Simulation summary

TiTa₂AgZnSn₂Ge (space group #129) by DFT (r2SCAN) -> highest magnetic moment on any atom 0.36 Bohr magnetons, volume magnetization μ0M 0.00 T, magnitude of the spin polarisation of the Fermi-level density of states 0.00 %, E(lowest non-FM order) − E(FM) -5 meV per magnetic atom
Y₂MnCoSn₂ (space group #11) by DFT (r2SCAN) -> G-modulus 46 GPa, Young's modulus of elasticity 114 GPa
MgZnSe2 (space group Pmn21) by r2SCAN+rVV10 -> compression modulus 58 GPa
Ti2FeB6 (space group P6/mmm) by DFT (r2SCAN) -> compression modulus 252 GPa
BiAsS₃ (space group #1) by r2SCAN+rVV10 -> net magnetization 0.0 μB per atom
In₂SnO₅ (space group #15) by r2SCAN+rVV10 -> volume per atom 13 Å³/atom
TaMn (space group #221), (2 1 1) surface plane, non-spin-polarized by DFT (r2SCAN) -> surface energy per unit area 3.6 J m⁻²
BaCu4O5 (space group C2/m) by DFT (r2SCAN) -> volume per atom 13 Å³/atom
LuAlO₂F₂ (space group #15) by DFT (r2SCAN) -> calculated density 7.00 g/cm³, formation energy with respect to competing phases 71 meV atom⁻¹, cohesive energy of the solid 6.38 eV/atom
clinoenstatite (magnesium metasilicate) (space group #14) by r2SCAN+rVV10 -> calculated density 3.24 g/cm³, formation energy with respect to competing phases -13 meV atom⁻¹, cohesive energy of the solid 6.15 eV/atom [observed: density = 3.18 g/cm³ (clinoenstatite, 293 K)]
Li₄RhBeH₄ (space group #99) by DFT (r2SCAN) -> G-modulus 58 GPa, Young's modulus of elasticity 132 GPa
rh-indium sesquioxide by r2SCAN+U -> volume per atom 13 Å³/atom [observed: volume = 12.61 Å³/atom (diffraction)]